Calculated properties

r²SCAN+rVV10 gives YbPd2Pb (Fm-3m) a cell volume per atom of 19 Å^3/atom.
r²SCAN predicts that SnMo$_{6}$Se$_{8}$ (R$\bar{3}$) has a cell volume per atom of 21 Å^3/atom.
LDA gives beta-yttrium pyrosilicate (C2/m) a cell volume per atom of 13 Å^3/atom. As measured, it has a volume of 12.91 Å³/atom (100 K, diffraction).
r²SCAN+rVV10 predicts that LiGeBr$_{3}$ (R$\bar{3}$) has a cell volume per atom of 27 Å^3/atom.
r²SCAN predicts that Rb$_{2}$Pd$_{3}$S$_{4}$ (Fmmm) has a cell volume per atom of 25 Å^3/atom.
GGA-PBE gives Na2Pt (P6/mmm) a cell volume per atom of 19 Å^3/atom.
r²SCAN predicts that Ce$_{3}$ThN$_{4}$ (Pm$\bar{3}$m) has a cell volume per atom of 17 Å^3/atom.
r²SCAN+rVV10 predicts that hexagonal BaTh2Si6 (P6/mmm, #191) has a cell volume per atom of 22 Å^3/atom.